Chevrel-phase Mo<sub>3</sub>Te<sub>4</sub> by r2SCAN+D3(BJ)-ATM -> volume per atom 26 Å^3/atom [measured: volume 24.94 Å³/atom (293 K, diffraction)]
ZnZrO3 (Pnma) by rigid-ion Morse (force field) -> lowest zone-centre optic mode frequency (negative when imaginary) -27.40 cm^-1
TaNb<sub>4</sub>Mo<sub>5</sub> (P4/mmm) by HSE06 (remark: doubtful) -> density of states within about 0.2 eV of the Fermi energy 0.535 states/eV per atom
C<sub>5</sub>H<sub>5</sub>BrClN (Pca2<sub>1</sub>) by PET-OMat-S+D3(BJ) (machine-learned potential) -> lowest zone-centre optic mode frequency (negative when imaginary) 16.48 cm^-1
Ge<sub>7</sub>S<sub>6</sub>Se (R-3) by r2SCAN -> calculated lowest direct band-gap energy E<sub>dir</sub> 0.194 eV
SnPb<sub>2</sub>TeO<sub>4</sub>Br<sub>2</sub> (Amm2) by PET-OMat-S (machine-learned potential) -> volume per atom 21 Å^3/atom
As4Se2S3 (C2/c) by r2SCAN+rVV10 (remark: doubtful) -> k (589 nm) 0.919
NiPtTe<sub>10</sub> (C2/m), +2% biaxial strain in the (001) plane by PBEsol -> volume per atom 28 Å^3/atom
ScNbCu<sub>4</sub>Ga<sub>2</sub> (P4/mmm) by PBEsol+DMFT -> largest screened d-shell local moment in the paramagnetic phase 0.634 Bohr magnetons, max. d-shell μ<sub>inst</sub> 1.857 Bohr magnetons, m*/m<sub>band</sub> 1.391
In<sub>5</sub>AlGa<sub>2</sub>PAs<sub>7</sub> (Pm), -4.5% biaxial strain in the (100) plane, other dimensions held by B3PW91 -> calculated E<sub>g</sub> 1.4 eV
Pb5GeO8 (P-1) by rev-vdW-DF2 -> calculated E<sub>g</sub> 2.1 eV
SnVMoS<sub>6</sub> (P3m1) by r2SCAN+SOC -> magnetic moment per atom 0.1 Bohr magnetons per atom
CuNbO<sub>3</sub> (P2<sub>1</sub>/c) by HSE12s -> calculated lowest direct band-gap energy E<sub>dir</sub> 2.162 eV, optical transition energy (median) 6.317 eV [measured: CuNbO3 (C2/m): smallest direct gap 2.09 eV (powder, diffuse reflectance)]
HfV<sub>3</sub>C<sub>3</sub>Si (R3m) by r2SCAN -> volume per atom 11 Å^3/atom
Li<sub>5</sub>AgSe<sub>4</sub> (C2/m) by SevenNet-l3i5 (machine-learned potential) -> lowest zone-centre optic mode frequency (negative when imaginary) 63.45 cm^-1
I (I4/mmm) by r2SCAN+D3(BJ) -> volume per atom 39 Å^3/atom [measured: I (Cmce): volume 42.63 Å³/atom (diffraction)]
Nb4Ni3Rh5 (Pm) by PBEsol -> density of states within about 0.4 eV of the Fermi energy 1.115 states/eV per atom
Sr2HFBr2 (P-4m2) by PET-MAD-S 1.6 (machine-learned potential) (remark: without LO-TO splitting) -> ω<sub>max</sub>(Γ) 837 cm^-1
Ni<sub>2</sub>Cu<sub>4</sub>Al<sub>9</sub> (P-3m1), at 10 GPa by r2SCAN -> relative change in volume ΔV/V<sub>0</sub> -6.570 %
C6H12N2Te4Sn (C2/c) by HSE06 (remark: doubtful: it includes the strain energy of another functional's geometry) -> ΔE<sub>f</sub> 0.0 eV per atom
Li<sub>2</sub>NiIn (F-43m), on the lattice of Li2PtIn by PBEsol -> magnetic moment per atom 0.0 Bohr magnetons per atom
CS2 (Pnma), at 1 GPa by rVV10 (remark: without LO-TO splitting) -> ω<sub>max</sub>(Γ) 1502 cm^-1 [measured: CS2 (Cmce) at ambient pressure: highest zone-centre phonon 1530 cm⁻¹ (ATR infrared)]
ZrTiS<sub>4</sub> (C2/m) by HSE06+D3(BJ) -> calculated lowest direct band-gap energy E<sub>dir</sub> 1.121 eV
Au<sub>2</sub>ZnGa<sub>3</sub> (Pn-3m) by HSE06 -> ΔE<sub>f</sub> -0.2 eV per atom
Co2NiAl (Fm-3m), -1.6% uniaxial strain along [111] by PBEsol+SOC -> magnetic moment per atom 0.6 Bohr magnetons per atom
Ag<sub>3</sub>AsO<sub>4</sub> (P-43n) by HSE06 (remark: doubtful) -> calculated E<sub>g</sub> 1.2 eV [measured: band gap 1.55 eV (powder, diffuse reflectance)]
Ta2SnO6 (C2/c), +2% uniaxial strain along [010], other dimensions held by DD-r2SCANH -> calculated lowest direct band-gap energy E<sub>dir</sub> 3.711 eV
orthorhombic ZnSiN<sub>2</sub> by r2SCAN -> volume per atom 10 Å^3/atom
Ga<sub>5</sub>AlN<sub>4</sub>As<sub>2</sub> (Cm) by LDA -> density of states within about 0.4 eV of the Fermi energy 0.097 states/eV per atom
VPt<sub>2</sub>Se<sub>3</sub>Te<sub>3</sub> (P3m1) by r2SCAN+D3(BJ) -> magnetic moment per atom 0.2 Bohr magnetons per atom
Sr<sub>3</sub>Ga<sub>2</sub>As<sub>4</sub> (C2/c), -0.8% biaxial strain in the (100) plane by PET-OMAD-S+D3(BJ) (machine-learned potential) -> strain energy 1.031 meV atom⁻¹, mean in-plane normal stress in the tension-positive convention -0.834 GPa
C<sub>6</sub>H<sub>2</sub>F<sub>4</sub>O<sub>2</sub> (P2<sub>1</sub>/c), +1% biaxial strain in the (010) plane by HSE06+D3(BJ) -> volume per atom 11 Å^3/atom